Calculated properties

Ag [Fm-3m] (+0.75% biaxial strain in the (001) plane) was studied in EAM (force field), where its energy relative to the unstrained cell equals 0.436 meV/atom and its mean in-plane stress, positive in tension equals 0.527 GPa.

Within PBE, trigonal MgZn2O3 [No. 156] (+1% uniaxial strain along [0001]) is found to have a theoretical band gap of 1.30 eV. As measured, MgZn2O3 (alloy, P63mc) has a band gap of 3.99 eV (film, optical transmission).

cubic NbSe [No. 221] was studied in PBEsol, where its theoretical band gap equals 0.00 eV.

CuAu-ordered Ga2AsP was studied in GFN1-xTB (tight binding), where its energy of mixing from GaAs and GaP in the F-43m structure equals -20.53 meV/atom.

C [Fd-3m] (-2% biaxial strain in the (001) plane) was studied in PBE, where its volume equals 5.5 Å³ per atom. Experimentally, unstrained C (Fd-3m) has a volume of 5.67 Å³/atom (283 K, diffraction).

Within PET-OMAD-S (machine-learned potential), cubic Cs4ClF3 [No. 221] is found to have a volume of 31.2 Å³ per atom.

tetragonal Sc2Co [No. 140] (on the lattice of Ta2Co) was studied in PBEsol, where its resistivity times mean free path, ρλ (along c) equals 16.38 10⁻¹⁶ Ω m².

Within revTPSS, GaP (+1.6% biaxial strain in the (001) plane) is found to have a theoretical smallest direct gap of 1.703 eV. As measured, unstrained GaP (F-43m) has a smallest direct gap of 2.77 eV (298 K, spectroscopic ellipsometry).